{"compound": "antifluorite magnesium stannide", "method": "DFT (r2SCAN)", "volume per atom [Å³ per atom]": 25.7, "expt.": "volume = 25.80 Å³/atom (diffraction)"}
{"compound": "Tm3Au3Bi4", "space_group": "I-43d", "method": "DFT (r2SCAN)", "volume per atom [Å³ per atom]": 25.2}
{"compound": "Ta3O6N", "space_group": "Cm", "method": "r²SCAN+rVV10", "volume per atom [Å³ per atom]": 13.7}
{"compound": "La3SiBr3", "space_group": "I4132", "method": "r²SCAN+rVV10", "volume per atom [Å³ per atom]": 32.2, "expt.": "volume = 32.08 Å³/atom (diffraction)"}
{"compound": "Y4GeSe3", "space_group": "I4/mmm", "method": "DFT (PBEsol)", "volume per atom [Å³ per atom]": 23.4}
{"compound": "Sn7VO16", "space_group": "C2", "method": "r²SCANh", "volume per atom [Å³ per atom]": 11.5}
{"compound": "KCu4AsS4", "space_group": "P21", "method": "DFT (r2SCAN)", "volume per atom [Å³ per atom]": 19.4, "expt.": "volume = 19.65 Å³/atom (293 K, diffraction)"}
{"compound": "Hf4AlC2N", "space_group": "P63/mmc", "method": "DFT (r2SCAN)", "volume per atom [Å³ per atom]": 14.2}